First-principles data

Crystal & Symmetry & Case & Method & Remark & Result & lab value \\
\hline
wurtzite AlSb & - & - & HSE06@PBE & - & theoretical band gap 1.58 eV & AlSb (sphalerite, F-43m): band gap = 1.58 eV (300 K, indirect) \\
wurtzite ZnO & P63mc & +1.2% biaxial strain in the (0001) plane & DFT (PBEsol) & - & hole effective mass (harmonic mean over directions) 0.405 m₀; G_Hill 40.39 GPa; isotropic Young's modulus in the Voigt–Reuss–Hill (VRH) scheme 110.5 GPa; second-order elastic constant C11 200.2 GPa; second-order elastic constant C12 120.3 GPa & unstrained ZnO (P63mc): shear modulus = 44.2 GPa, C11 = 209.7 GPa (single crystal, 300 K), C12 = 117.7 GPa (300 K); unstrained ZnO (hexagonal, P63mc): Young's modulus = 122 GPa (293 K, polycrystal average from single-crystal data); unstrained ZnO (wurtzite, P63mc): hole mass = 0.59 m_e \\
hcp La & P6₃/mmc, hexagonal & - & DFT (r2SCAN) & - & K_0 24 GPa & La (α, dhcp, P63/mmc): bulk modulus = 27.9 GPa \\
LaAuGe & P63mc & - & DFT (PBEsol) & doubtful & average DOS within approximately ±0.2 eV of the Fermi level 0.181 states/eV per atom & - \\
PbAg₃ & Pm-3m, cubic & - & DFT (PBE) & - & average volume per atom 20.7 Å³/atom & - \\
AlTi₃ & P6₃/mmc, hexagonal & - & PET-OMAD-S (machine-learned potential) & - & minimum optical phonon frequency ω_min at the Γ point (imaginary modes negative) 48.36 cm-1 & - \\
Al₂CuTi & P3m1, trigonal & - & DFT (PBEsol) & - & K_0 106 GPa & - \\
Al₂AgTi & P-6m2, hexagonal & - & DFT (PBEsol) & - & K_0 115 GPa & - \\
rutile GeO₂ & - & - & DFT (PBEsol) & - & cell length a 4.421 Å; c-axis length 2.883 Å; calculated density 6.165 g/cm³; mean nearest-neighbor separation 1.883 Å; shortest Ge–X distance (X in the first shell) 1.883 Å; largest Ge–ligand distance in the first coordination shell 1.915 Å & a = 4.39, c = 2.86 Å (rutile), density = 6.239 g/cm³ (α, tetragonal, 293 K) \\
Pt₅La & P6/mmm, hexagonal & - & PET-OMAD-S (machine-learned potential) & - & formation energy from the elements -0.63 eV atom⁻¹ & - \\
CaLi₂GeO₄ & I-42m, tetragonal & - & DFT (PBEsol) & - & formation energy from the elements -2.34 eV atom⁻¹ & - \\
MoP & P-6m2, hexagonal & at 4 GPa & DFT (r2SCAN) & - & ρ_ph(300 K) in the ab plane 11.76 μΩ-cm; c-axis resistivity due to electron-phonon scattering at 300 K 8.558 μΩ-cm; λ 0.274; 300 K electron mean free path 11.23 nm & - \\
LiZnP & F-43m & -2.25% uniaxial strain along [111], other dimensions held & DFT (PBEsol) & - & E_strained − E_unstrained 4.086 meV atom⁻¹; uniaxial tensile stress (negative in compression) -3.616 GPa & - \\
CdAuSn & P63/mmc & - & MACE-MPA-0 (machine-learned potential) & without LO-TO splitting & maximum zone-center phonon frequency (no LO-TO splitting) 121 cm-1 & - \\
AlInSc₂N₄ & R3m, rhombohedral & - & PET-MAD-S 1.6 (machine-learned potential) & - & second-order elastic constant C44 131.0 GPa; Hill-averaged Poisson ratio 0.230; longitudinal sound velocity v_l (polycrystalline) 8.530 km s⁻¹; transverse elastic wave velocity in the polycrystal 5.050 km s⁻¹; Debye characteristic temperature from elastic data 752.6 K & - \\
cubic Na₃SbSe₄ & - & +1% biaxial strain in the (001) plane & DFT (r2SCAN) & - & average volume per atom 26.5 Å³/atom & unstrained Na3SbSe4 (I-43m): volume = 26.38 Å³/atom (diffraction) \\
ZnSe & F-43m, cubic & on the lattice of ZnS & PBEsol+D3(BJ) & - & theoretical band gap 1.76 eV & unstrained ZnSe (phase not stated): band gap = 2.7 eV (300 K, direct; zincblende and wurtzite not distinguished) \\
PbCa₂N₂ & I4/mmm, tetragonal & - & DFT (PBEsol) & - & calculated density 6.148 g/cm³; mean nearest-neighbor separation 2.264 Å; cell length a 3.526 Å; c-axis length 13.71 Å; average of the 2 shortest interatomic distances from the Pb site 2.195 Å & - \\
TaHfC₂ & P4/mmm, tetragonal & 1 + 1 superlattice & PW91 & - & formation energy from the elements -0.86 eV atom⁻¹ & - \\
Ni₂GeSi & Pmm2, orthorhombic & - & MACE-MPA-0 (machine-learned potential) & doubtful & formation energy from the elements -0.30 eV atom⁻¹ & - \\
CsCl-type CuY & - & - & DFT (r2SCAN) & - & average volume per atom 20.7 Å³/atom & - \\
AuCu₂Y₃ & P-3m1, trigonal & - & DFT (LDA) & - & theoretical band gap 0.00 eV & - \\
InB₃N₄ & P-43m, cubic & - & DFT (r2SCAN) & doubtful: it includes the strain energy of another functional's geometry & ΔH_mix relative to BN (F-43m) and InN (F-43m) 744.0 meV atom⁻¹ & - \\
Cd₄TeSe₃ & P-43m, cubic & - & DFT (PBEsol) & - & transverse elastic wave velocity in the polycrystal 1.606 km s⁻¹; Debye characteristic temperature from elastic data 174.0 K & - \\
half-Heusler SnPtTi & F-43m, cubic & - & DFT (LDA) & - & theoretical minimum direct energy gap 1.560 eV & - \\
Al₃NiPtIr & P4mm, tetragonal & - & PET-OMat-S (machine-learned potential) & - & average volume per atom 13.5 Å³/atom & - \\
α-Ti & P6₃/mmc, hexagonal & - & PW91 & - & theoretical band gap 0.00 eV & band gap = 0 eV (a metal, no gap) \\
Zn₂CdSSe₂ & I-4m2, tetragonal & on the lattice of MgZn2SSe2 & mBJ & - & hole effective mass (harmonic mean over directions) 0.445 m₀ & - \\
CaCu5-type Cu₅Sr & - & - & DFT (PBEsol) & - & second-order elastic constant C33 174.4 GPa; second-order elastic constant C44 44.55 GPa; Hill-averaged Poisson ratio 0.329; longitudinal sound velocity v_l (polycrystalline) 4.429 km s⁻¹; transverse elastic wave velocity in the polycrystal 2.235 km s⁻¹; Debye characteristic temperature from elastic data 299.8 K & - \\
TiTaNb2N4 & P4mm & - & PET-OMat-S (machine-learned potential) & - & second-order elastic constant C44 68.71 GPa; Hill-averaged Poisson ratio 0.321; longitudinal sound velocity v_l (polycrystalline) 6.973 km s⁻¹; transverse elastic wave velocity in the polycrystal 3.580 km s⁻¹; Debye characteristic temperature from elastic data 542.1 K & - \\
NaCl-type KI & - & - & DFT (PBEsol) & - & Hill-averaged Poisson ratio 0.288; longitudinal sound velocity v_l (polycrystalline) 2.548 km s⁻¹; transverse elastic wave velocity in the polycrystal 1.389 km s⁻¹; Debye characteristic temperature from elastic data 132.1 K & Poisson's ratio = 0.3, longitudinal speed of sound = 2.54 km/s (rock salt, single crystal, 298 K, Hill average of single-crystal constants, ultrasonic pulse), transverse speed of sound = 1.382 km/s (rock salt, single crystal, 295 K, Hill average of single-crystal constants, ultrasonic pulse), Debye temperature = 131 K (NaCl structure, 298 K, from elastic constants) \\
NiAs-type MgSe & - & - & GW (G₀W₀@PBE) & - & theoretical minimum direct energy gap 3.746 eV & MgSe (zincblende, F-43m): band gap = 4.0 eV \\